Crystal & Space group & Case & experiment & Functional & Remark & Result \\
\hline
Bi2O2Se & I4/mmm, tetragonal & (101) face, t_film = 7.4 Å & - & optB88-vdW & - & electron affinity 3.13 eV \\
Cd4CsP3 & R-3m, rhombohedral & (11-20) face, t_film = 4.3 Å & - & PBE+D3(BJ) & - & ionization potential 2.97 eV \\
TiGe2O6 & C2, monoclinic & (001) face, t_film = 11.6 Å & - & RPBE & - & ionization potential 8.18 eV \\
NiCdO2 & P3m1, trigonal & (11-20) face, t_film = 6.5 Å & - & PET-OMat-S (machine-learned potential) & - & surface energy 0.63 J/m2 \\
AgCu & C2/m & (001) surface, 17.2 Å film & - & MACE-MPA-0 (machine-learned potential) & - & surface energy 0.89 J/m2 \\
TaTiC2 & R-3m, rhombohedral & nitrogen-for-carbon substitution, 1/14 substitution & - & SCAN & doubtful: it includes the strain energy of another functional's geometry & substitution energy -1.43 eV \\
ordered InTe0.5Se0.5 & Cm, monoclinic & 2D form, 2 ML & - & r²SCAN+D3(BJ) & - & mean distance to the nearest neighbour 2.711 Å; height between the outermost atoms 14.45 Å; mean spacing of the layers 8.733 Å \\
A15 AuZr3 & Pm-3n, cubic & neutral missing gold atom, 32-atom simulation cell, Zr-rich chemical potentials & - & PBE & - & formation energy 2.65 eV \\
NbCs3O8 & I-42m, tetragonal & neutral missing cesium atom (12-fold site), 48-site supercell, all Δμ = 0 relative to the elemental phases & - & r2SCAN & - & formation energy 4.31 eV \\
zinc-blende ZnS & - & (110) face, t_film = 15.2 Å & ionisation energy 7.5 eV ((110) face, photoemission) & PBEsol & - & ionization potential 6.04 eV \\
Heusler Co2MnGa & Fm-3m & (110) surface, 6.0 Å film & - & PBEsol & - & mean distance to the nearest neighbour 2.384 Å; distance between the film's outermost nuclei 4.273 Å; shortest distance between two atoms 2.331 Å \\
TiHf4C2N3 & Cm, monoclinic & tantalum-for-hafnium substitution (site 2 of 4), 1/12 substitution & - & PBEsol & - & density of states within about 0.4 eV of the Fermi level 0.261 states/eV per atom \\